First-principles data

Within BEEF-vdW, YRu3B2 (P6/mmm) is found to have an average volume per atom of 13.3 Å^3/atom. As measured, it has a volume of 13.13 Å³/atom (diffraction).
Within SOGGA, Ga4InCu2 (C2/m, No. 12) (+1.5% biaxial strain in the (100) plane) is found to have an average volume per atom of 16.8 Å^3/atom.
Within r2SCAN, In3BSb4 (Amm2, No. 38) is found to have an average volume per atom of 30.6 Å^3/atom.
Within r2SCAN, SnVS3Se (Ima2, No. 46) (+1% biaxial strain in the (001) plane) is found to have an average volume per atom of 22.6 Å^3/atom.
NiAs-type NbS (started as NiAs type) was studied in PBEsol, where its average volume per atom equals 15.1 Å^3/atom. Measurements on NbS (P63/mmc) find a volume of 15.42 Å³/atom (diffraction).
Within r2SCAN, HfGeO4 (Cmmm, No. 65) is found to have an average volume per atom of 10.9 Å^3/atom. Experiment gives HfGeO4 (I41/a) a volume of 10.34 Å³/atom (diffraction).
Within r2SCAN+D3(BJ), I (I4/mmm) is found to have an average volume per atom of 38.8 Å^3/atom. In the lab, I (Cmce) shows a volume of 42.63 Å³/atom (diffraction).
Mo5Nb2 (C2/m, No. 12) was studied in HSE06, where its average volume per atom equals 16.0 Å^3/atom.
C7H4NiO2S7 (C2/c) (at 2 GPa) was studied in r2SCAN+D3(BJ), where its average volume per atom equals 13.4 Å^3/atom. Experiment gives C7H4NiO2S7 (C2/c) at ambient pressure a volume of 15.38 Å³/atom (diffraction).
Within PET-MAD-S 1.6 (machine-learned potential), Ta6Sn2As (P-62m) is found to have an average volume per atom of 18.3 Å^3/atom.
Within PET-OMat-S (machine-learned potential), LaCaSrBaTe4 (P2/m, No. 10) is found to have an average volume per atom of 36.7 Å^3/atom.
WV2S4Te2 (P3m1, No. 156) was studied in rev-vdW-DF2, where its average volume per atom equals 20.1 Å^3/atom.
Within PET-MAD-S 1.6 (machine-learned potential), Zn2Rh3Sb (P-3m1, No. 164) (-0.8% uniaxial strain along [11-20]) is found to have an average volume per atom of 14.4 Å^3/atom.
Al6Co5Ir (Cmmm, No. 65) was studied in SevenNet-l3i5 (machine-learned potential), where its average volume per atom equals 12.0 Å^3/atom.
Within r2SCAN, HgGeSe (Pmn2_1, No. 31) (+2.4% biaxial strain in the (001) plane) (remark: doubtful: it relaxed to a cell whose proportions differ from the given one's by over 8%) is found to have an average volume per atom of 28.8 Å^3/atom.
Within r2SCAN+D3(BJ)-ATM, C7H3F2N (P2_1/m, No. 11) (at 6 GPa) is found to have an average volume per atom of 9.0 Å^3/atom. Experimentally, C7H3F2N (P21/m) at ambient pressure has a volume of 11.80 Å³/atom (172 K, diffraction).